DFT (PBE) gives the chromium platinum silicide CrPt2Si3 (Pmc21) a total magnetic moment per atom of 0.00 μB/atom.
SevenNet-l3i5 (machine-learned potential) predicts that the thorium osmium boride ThOs2B2 (Fddd) (+0.5% equibiaxial strain in (010)) has a volume of 15.4 Å^3/atom.
GFN1-xTB (tight binding) predicts that W2MoReS8 (Pmm2) (+1.5% biaxial strain in the (010) plane, other dimensions held) (remark: doubtful: it relaxed to a cell whose proportions differ from the given one's by over 8%) has an average DOS within approximately ±0.4 eV of the Fermi level of 0.214 states/eV per atom, an E(ε) − E(0) of 4.523 meV per atom and a mean in-plane normal stress in the tension-positive convention of 2.812 GPa.
DFT (PBEsol) gives zinc-blende GeC (+2% equibiaxial strain in (001)) a volume of 12.2 Å^3/atom.
HSE06@PBE predicts that a two-dimensional (2D) nanosheet of ZrTe2I2 has a calculated Eg^dir of 1.894 eV.
PET-OMat-S (machine-learned potential) predicts that Ta2W3 (Fmmm) (+2% uniaxial strain along [100], other dimensions held) has an E(ε) − E(0) of 7.825 meV per atom and a uniaxial tensile stress (negative in compression) of 7.262 GPa.
PET-MAD-S 1.6 (machine-learned potential) gives the magnesium mercury zinc sulfide MgHgZn3S5 (R3m) a Hill shear modulus of 24.83 GPa, a Young's modulus (Voigt–Reuss–Hill average) of 66.20 GPa, a ν (Hill average) of 0.333, an isotropic aggregate VP of 4.692 km/s, an aggregate shear-wave velocity VS of 2.346 km/s and a Debye temperature (elastic) of 282.2 K.
WC gives fully lithiated graphite (LiC6) (+3% equibiaxial strain in (0001)) a volume of 9.3 Å^3/atom.
DFT-LDA predicts that the hafnium zirconium carbide HfZrC2 (P4/mmm) ([100] axis strained uniaxially by -4.5%) (remark: without LO-TO splitting) has a highest optical phonon frequency at Γ of 571 cm⁻¹.
DFT (PBE) predicts that the aluminum magnesium zinc oxide Al4MgZnO8 (F-43m) (+1% equibiaxial strain in (111)) has a lattice constant a of 8.213 Å, a crystal density of 3.905 g/cc, an average nearest-neighbor distance ⟨dNN⟩ of 1.945 Å, a minimum first-shell distance around Al of 1.936 Å, a longest center-to-vertex distance in the Al coordination polyhedron of 1.954 Å and an ε⊥ (normal to the (111) plane) of -0.501 %.
DFT (PBEsol) gives the indium gallium phosphide InGa3P4 (Cm) (+1.2% equibiaxial strain in (100)) a lattice constant a of 12.94 Å, a length of lattice vector b of 3.963 Å, a lattice constant c of 6.883 Å, a crystal density of 4.282 g/cc, an average nearest-neighbor distance ⟨dNN⟩ of 2.379 Å and a minimum first-shell distance around P of 2.344 Å.
DFT (PBE) gives CsCl-type NiMn ((001)-plane biaxial strain: +2%, cell clamped out of plane) an average nearest-neighbor distance ⟨dNN⟩ of 2.563 Å, a minimum first-shell distance around Mn of 2.563 Å and a longest center-to-vertex distance in the Mn coordination polyhedron of 2.563 Å.
PET-OMAD-S (machine-learned potential) gives L12 Mg3Sn a Hill shear modulus of 26.15 GPa, a Young's modulus (Voigt–Reuss–Hill average) of 66.99 GPa, an elastic constant C11 of 75.78 GPa, an elastic constant C12 of 38.52 GPa, an elastic constant C44 of 32.83 GPa and a ν (Hill average) of 0.281.
SevenNet-0 (machine-learned potential) gives the lutetium cobalt manganese silicide LuCoMnSi2 (I-4m2) a lowest Γ-point phonon frequency excluding acoustic modes (imaginary reported as negative) of 127.4 cm⁻¹.
LAK gives Pd8SiGe3 (P-6m2) (same cell size and shape as Ni8SiGe3) an average DOS within approximately ±0.4 eV of the Fermi level of 0.302 states/eV per atom.
MEAM (force field) predicts that beta-CuPd (+2% equibiaxial strain in (001)) has a volume of 12.8 Å^3/atom. When unstrained CuPd (Pm-3m) is measured, the volume is 13.34 Å³/atom (diffraction).
DFT (PBE) gives the Cu-Zr compound CuZr (Pm-3m) a volume of 17.5 Å^3/atom.
DFT (PBEsol) predicts that InScGaAlO6 (R3) (+0.75% uniaxial strain along [0001]) has a lattice constant a of 5.118 Å, a lattice constant c of 14.06 Å, a crystal density of 5.506 g/cc, an average nearest-neighbor distance ⟨dNN⟩ of 1.955 Å, a minimum first-shell distance around Ga of 1.957 Å and a longest center-to-vertex distance in the Ga coordination polyhedron of 2.071 Å.
DFT (PBEsol) predicts that the manganese nickel antimonide MnNi2Sb (P42/mmc) (remark: not the ground state) has a total magnetic moment per atom of 1.06 μB/atom. In the lab, MnNi2Sb (Fm-3m) shows a saturation moment per atom of 0.825 μB.
HSE06@PBE gives a two-dimensional (2D) nanosheet of gallium sulfide GaS (+1.6% uniaxial strain along the shortest lattice vector, other dimensions fixed) an IP of 6.72 eV.
DFT (PBE) predicts that the yttrium fluoride YF3 (Pm-3m) has an incompressibility of 73 GPa.
PET-OMat-S (machine-learned potential) gives Nb8C5N (Cmmm) (-1% equibiaxial strain in (010)) a volume of 12.5 Å^3/atom.
PET-OMat-S+D3(BJ) (machine-learned potential) predicts that In4P3As (Amm2) (sheared by +1.5% between the [100] and [001] axes) has an E(ε) − E(0) of 0.782 meV per atom and a shear stress component of 0.613 GPa.
DFT (PBE) gives the gallium aluminum nitride GaAl3N4 (P-43m) ((001)-plane biaxial strain: -3%, cell clamped out of plane) a calculated Eg^dir of 3.408 eV. In experiments on Al0.75Ga0.25N (alloy, wurtzite, P63mc), the band gap is 5.25 eV (film, 300 K, deep-UV photoluminescence).
MACE-MPA-0 (machine-learned potential) gives the indium gallium aluminum oxide InGa2AlO6 (R3) a lowest Γ-point phonon frequency excluding acoustic modes (imaginary reported as negative) of 142.8 cm⁻¹.
DFT (PBEsol) gives the zinc chromium oxide ZnCr2O4 (I41/amd) ((001)-plane biaxial strain: +2.25%, cell clamped out of plane) a directional harmonic mean hole mass ⟨1/mh*⟩⁻¹ of 2.440 m0, a largest on-site spin moment of 2.728 μB, an E(ε) − E(0) of 13.30 meV per atom and a mean in-plane normal stress in the tension-positive convention of 9.379 GPa.
r2SCAN meta-GGA gives the scandium gallium aluminum nitride Sc3Ga2AlN6 (Cm) (at 4 GPa) a directional harmonic mean hole mass ⟨1/mh*⟩⁻¹ of 0.615 m0.
r2SCAN meta-GGA predicts that a two-dimensional (2D) nanosheet of Ga4Se3Te3 has a formation energy per atom of -0.39 eV atom⁻¹.
DFT (PBEsol) predicts that the Pd-Rh compound Pd3Rh (Pm-3m) has an average DOS within approximately ±0.2 eV of the Fermi level of 1.833 states/eV per atom.
r2SCAN meta-GGA predicts that jadeite (NaAlSi2O6) (C2/c) (-0.75% equibiaxial strain in (001)) has a CBM effective mass of 0.44 m0.
PBE+D3 gives BiSH (P4/nmm) a volume of 16.9 Å^3/atom.
PET-OMAD-S (machine-learned potential) gives the calcium cadmium copper sulfide Ca2CdCuS4 (P4/mmm) a volume of 19.9 Å^3/atom.